Crystal & Symmetry & Case & Method & Remark & Result & experiment \\
\hline
tetragonal ZrOS & P4/nmm & - & r²SCAN & - & V/N 13.8 Å3/atom & ZrOS (P213): volume 15.40 Å³/atom (diffraction) \\
BiCuOTe & P4/nmm & -1% equibiaxial strain in (001) & PET-OMat-S (machine-learned potential) & - & V/N 19.7 Å3/atom & - \\
TaTe4W & P-6m2 & - & LDA & - & mean density of states in a window of roughly ±0.2 eV centred on E_F 0.530 states/eV per atom & - \\
B4 magnesium monoxide & - & pressurized to 1.5 GPa & HSE06@PBE & - & computed energy gap 5.07 eV & MgO (Fm-3m) at ambient pressure: band gap 8.0 eV (probably optical gap) \\
Mg5S4Se & Cm & - & GGA-PBEsol & doubtful & hole effective mass (harmonic mean over directions) 0.944 m0 & - \\
GeSSeSn & P4/mmm & - & PET-MAD-S 1.6 (machine-learned potential) & - & c44 16.69 GPa; Hill-averaged Poisson ratio 0.273; v_L (polycrystal) 4.190 km s⁻¹; aggregate shear-wave velocity V_S 2.343 km s⁻¹; Debye temperature derived from elastic moduli 270.3 K & - \\
GePtSb2Te5 & P3m1 & -0.75% equibiaxial strain in (0001) & rev-vdW-DF2 & - & ε_⊥ (normal to the (0001) plane) 0.999 % & - \\
MnAl & Pm-3m & - & PW91 & not the ground state & magnetic moment per atom 0.00 μB/atom & - \\